{"compound": "Ag2Pt5Cu", "space_group": "I4/mmm, tetragonal", "method": "rMS-RPBEl", "remark": "doubtful: it includes the strain energy of another functional's geometry", "formation energy from the elements [eV atom⁻¹]": 0.0}
{"compound": "Ti2Ni2Cu2InAl", "space_group": "P-4m2, tetragonal", "system": "at the lattice parameters of Ti2Pt2Cu2InAl", "method": "r²SCAN+rVV10", "theoretical bandgap [eV]": 0.0}
{"compound": "Ti3Se4Te2", "space_group": "P3m1, trigonal", "method": "rVV10", "lowest ω_opt(Γ) (< 0 if imaginary) [1/cm]": 21.39}
{"compound": "Au3AlRh2S6", "space_group": "C2/m", "method": "LDA", "remark": "doubtful: it includes the strain energy of another functional's geometry", "formation energy from the elements [eV atom⁻¹]": -0.6}
{"compound": "MgRhN", "space_group": "P42/mmc, tetragonal", "method": "PET-MAD-S 1.6 (machine-learned potential)", "ω_max(Γ) of the simulation cell [1/cm]": 931.0}
{"compound": "MgSc2Sn", "space_group": "P4/mmm, tetragonal", "method": "HSE06", "remark": "without LO-TO splitting", "top zone-centre optical mode [1/cm]": 280}
{"compound": "MgZn3O4", "space_group": "R-3m, rhombohedral", "system": "at a pressure of 4 GPa", "method": "r2SCAN", "volume change [%]": -2.047}
{"compound": "LiI", "space_group": "P-3m1", "system": "-0.5% uniaxial strain along [1-100]", "method": "rev-vdW-DF2", "volume [Å³/atom]": 33, "experiment": "unstrained LiI (Fm-3m): volume 27.00 Å³/atom (diffraction)"}
{"compound": "Ni3PdCd8", "space_group": "Pm-3m, cubic", "system": "at the lattice parameters of Ni3PdIn8", "method": "SCAN", "remark": "doubtful", "electronic density of states near the Fermi level (within about 0.4 eV) [states/eV per atom]": 0.438}
{"compound": "Mg5CdO6", "space_group": "P-6m2, hexagonal", "method": "PBEsol", "formation energy from the elements [eV atom⁻¹]": -2.4}
{"compound": "Na2HgSiS4", "space_group": "I-42m, tetragonal", "system": "-3% axial strain in the [110] direction", "method": "r2SCAN", "lowest ω_opt(Γ) (< 0 if imaginary) [1/cm]": 39.45}
{"compound": "Hf5TiIn2", "space_group": "C222, orthorhombic", "method": "PET-OMAD-S (machine-learned potential)", "B_0 [GPa]": 103}
{"compound": "In2Ga3P3Te3", "space_group": "Pmm2, orthorhombic", "method": "MACE-MPA-0 (machine-learned potential)", "ω_max(Γ) of the simulation cell [1/cm]": 331.2}
{"compound": "TiPt4", "space_group": "I4/m", "method": "PBEsol", "single-crystal elastic constant C33 [GPa]": 350.9, "single-crystal elastic constant C44 [GPa]": 119.6, "ω_max(Γ) of the simulation cell [1/cm]": 196.7, "ν (Hill average)": 0.338, "polycrystalline longitudinal sound velocity [km/s]": 4.602, "S-wave velocity of the polycrystalline material [km/s]": 2.276}
{"compound": "LaIrSiN", "space_group": "P4/nmm, tetragonal", "method": "LAK", "formation energy from the elements [eV atom⁻¹]": -1.4}
{"compound": "Ba3Sr3P3ICl2", "space_group": "Cm, monoclinic", "system": "biaxially strained by -3.6% in the (001) plane", "method": "r2SCAN", "remark": "without LO-TO splitting", "top zone-centre optical mode [1/cm]": 265}
{"compound": "MgHgPb2As3P", "space_group": "P1, triclinic", "method": "r2SCAN", "remark": "without LO-TO splitting", "top zone-centre optical mode [1/cm]": 335}
{"compound": "ScPdPtSn", "space_group": "F-43m", "method": "HSE06", "single-crystal elastic constant C44 [GPa]": 66.46, "ν (Hill average)": 0.387}
{"compound": "Ba2HFI2", "space_group": "P-4m2, tetragonal", "system": "under uniaxial strain of +1.6% in the [110] direction, other dimensions fixed", "method": "PBEsol", "elastic strain energy [meV atom⁻¹]": 1.402, "stress along the uniaxial loading direction (positive for tension) [GPa]": 0.995}
{"compound": "Mg7In", "space_group": "Fm-3m, cubic", "method": "SOGGA", "B_0 [GPa]": 40}
{"compound": "La2InCuSi2", "space_group": "P-6m2, hexagonal", "method": "PBEsol", "remark": "doubtful", "unscreened plasma frequency along c [eV]": 1.653}
{"compound": "InAl5PAs5", "space_group": "Pmm2, orthorhombic", "method": "PBEsol", "lowest ω_opt(Γ) (< 0 if imaginary) [1/cm]": 49.40, "κ_l,avg (300 K) [W/(m·K)]": 24.74, "direction-averaged lattice contribution to the thermal conductivity at 300 K with every element isotopically pure [W/(m·K)]": 24.76}
{"compound": "V2Se3Te", "space_group": "P-6m2", "system": "on the lattice of Mo2Se3Te", "method": "PBEsol+SOC", "electronic density of states near the Fermi level (within about 0.4 eV) [states/eV per atom]": 0.527, "maximum spin magnetic moment on a single atom [μ_B]": 0.974, "largest orbital moment magnitude on any atom [μ_B]": 0.009}
{"compound": "A15 Nb3Au", "method": "PBEsol", "ν (Hill average)": 0.346, "polycrystalline longitudinal sound velocity [km/s]": 5.071, "S-wave velocity of the polycrystalline material [km/s]": 2.462, "Θ_D (elastic) [K]": 318.6, "experiment": "Debye temperature 280 K (A15, calorimetric)"}
{"compound": "MgZr2C", "space_group": "R3m, rhombohedral", "system": "at the lattice parameters of MgTi2C", "method": "rSCAN", "theoretical bandgap [eV]": 0.0}
{"compound": "Li2Tl2STe2Se", "space_group": "C2, monoclinic", "method": "PBEsol", "harmonic mean of the directional hole effective masses [m0]": 0.266, "modulus of rigidity (Hill average) [GPa]": 11.59, "aggregate Young's modulus Y (VRH) [GPa]": 30.65, "ω_max(Γ) of the simulation cell [1/cm]": 374.5, "excess enthalpy over a mechanical mixture of C2 Li2Tl2STe3 and C2 Li2Tl2SSe3 [meV atom⁻¹]": 3.193, "ν (Hill average)": 0.323}
{"compound": "N", "space_group": "Immm", "system": "at 6 GPa", "method": "HSE06+BSE", "E_b (lowest direct exciton) [eV]": 4.483, "excitation energy of the lowest-lying bright excitonic state [eV]": 7.250, "refractive index at 589 nm including excitonic effects": 1.601, "experiment": "N2 (solid) at ambient pressure: refractive index 1.22 (at 488 nm, 60 K)"}
{"compound": "V2Mn3Al", "space_group": "Cmmm", "system": "+1.6% uniaxial strain along [100]", "method": "r2SCAN", "remark": "doubtful", "lowest ω_opt(Γ) (< 0 if imaginary) [1/cm]": 121.2}
{"compound": "Mg2Cd2Zn2Se3S3", "space_group": "P1, triclinic", "method": "HSE06", "formation energy from the elements [eV atom⁻¹]": -1.1}
{"compound": "CaLa2PtN", "space_group": "P4/mmm, tetragonal", "method": "HSE06", "formation energy from the elements [eV atom⁻¹]": -0.9}
{"compound": "CdAlGeN3", "space_group": "P21", "method": "SevenNet-l3i5 (machine-learned potential)", "B_0 [GPa]": 158}
{"compound": "Al2CO", "space_group": "P-4m2, tetragonal", "system": "biaxially strained by -2% in the (001) plane", "method": "r2SCAN", "remark": "without LO-TO splitting", "top zone-centre optical mode [1/cm]": 835}